Computed values

BEEF-vdW gives Pt$_2$Se$_3$ [R-3m] (biaxially strained by -2% in the (0001) plane) a DOS within ~0.2 eV of E$_F$ of 0.246 states/eV per atom, a total energy per atom referenced to zero strain of 8.547 meV atom⁻¹ and a mean biaxial stress (tension positive) of -3.021 GPa.
SevenNet-0 (machine-learned potential) gives LiMgAsO$_4$ [I-4] a formation energy of -2.0 eV atom⁻¹.
r2SCAN meta-GGA predicts that MgCd$_2$Zn$_3$S$_6$ [P3m1] (biaxially strained by +1% in the (11-20) plane) has an effective mass of electrons of 0.20 m_0.
PET-OMat-S (machine-learned potential) predicts that VIrGe [P-42m] has a compression modulus of 180 GPa.
OFR2 gives TaCo$_7$ [Fm-3m] a DOS within ~0.2 eV of E$_F$ of 0.928 states/eV per atom, a spin polarization P close to the Fermi level of -69.34 % and a maximum site-projected spin moment of 1.974 μ_B.
DFT (PBEsol) predicts that velikite (Cu$_2$HgSnS$_4$) (biaxially strained by -3% in the (001) plane, cell otherwise fixed) has a total energy per atom referenced to zero strain of 20.76 meV atom⁻¹ and a mean biaxial stress (tension positive) of -5.508 GPa.
DFT-LDA predicts that PbMgLa2O5 [Immm] has a computed lowest direct bandgap of 1.982 eV.
DFT (PBEsol) predicts that HfAu$_4$Hg [C2/m] has a minimum optical phonon frequency ω$_{min}$ at the Γ point (imaginary modes negative) of 63.58 cm-1.
OFR2 predicts that CoPt2Ni5 [Cmmm] has a computed bandgap of 0.0 eV.
r2SCAN meta-GGA gives LuAgO$_2$ [P6$_3$/mmc] a polycrystalline shear modulus in the Voigt-Reuss-Hill approximation of 30.28 GPa, an isotropic Young's modulus in the Voigt–Reuss–Hill (VRH) scheme of 83.99 GPa, a second-order elastic constant C$_{11}$ of 191.5 GPa, a second-order elastic constant C$_{12}$ of 64.05 GPa and a second-order elastic constant C$_{13}$ of 83.68 GPa.
rSCAN gives GaAl$_2$Sb$_3$ [P3m1] (remark: doubtful: the cell isn't fully relaxed) an atomic volume of 29 Å³ per atom.
MS-PBEl gives hexagonal-diamond germanium (biaxially strained by +4.5% in the (11-20) plane) an atomic volume of 25 Å³ per atom. As measured, unstrained Ge (Fd-3m) has a volume of 22.64 Å³/atom (298 K, diffraction).